First-principles data

With DFT (r2SCAN), we obtain for BeAl2O4 [Fd-3m] a K_0 of 226 GPa. Measurements on BeAl2O4 (Pnma) find a bulk modulus of 242 GPa.
Calculations on interstitial H in Cu2ZrBr6 [C2] with r²SCAN+rVV10, against HSE06's band edges yield a donor ionization energy of 1.24 eV, an acceptor level of interstitial hydrogen above the valence-band maximum of 1.56 eV and a deepest defect energy level (above the VBM or below the CBM, whichever is closer) of 1.24 eV.
Calculations on tetragonal ThFe2GeSi [I4mm, tetragonal] with DFT (r2SCAN) yield a net spin moment of 0.00 μB per atom.
Calculations on orthorhombic NbPt [Cmcm, orthorhombic] with DFT (PBE) yield an average volume per atom of 16.9 Å^3/atom.
Calculations on monoclinic titanium diphosphide (TiP2) [C2/m, monoclinic] with DFT (r2SCAN) yield a computed band gap E_g of 0.00 eV.
Calculations on K2CdP2O7 [C2] with DFT (r2SCAN) yield an average volume per atom of 15.1 Å^3/atom. As measured, K2CdP2O7 (C2/c) has a volume of 13.78 Å³/atom (diffraction).
Calculations on RbIO3 [I-43m] with DFT (r2SCAN) yield a formation enthalpy of -1.00 eV atom⁻¹.
With DD-RSH-CAM with spin-orbit coupling, we obtain for zincblende zinc sulphide [F-43m, cubic] a computed excess of the smallest direct bandgap over the fundamental bandgap at the DD-RSH-CAM level of 0.00 eV.